Calculated properties

LDA gives TaAl (Pm-3m) a volume of 16 Å³/atom.
PBEsol gives Hf2Au (I4/mmm) a volume of 20 Å³/atom. Experiment gives it a volume of 20.19 Å³/atom (diffraction).
PET-OMAD-S+D3(BJ) (machine-learned potential) gives InPS4 (I-4) (at 2 GPa) a volume of 21 Å³/atom. In experiments on InPS4 (I-4) at ambient pressure, the volume is 23.87 Å³/atom (diffraction).
r2SCAN gives rock-salt TiN (Fm-3m) a volume of 10 Å³/atom. In experiments on it, the volume is 9.49 Å³/atom (diffraction).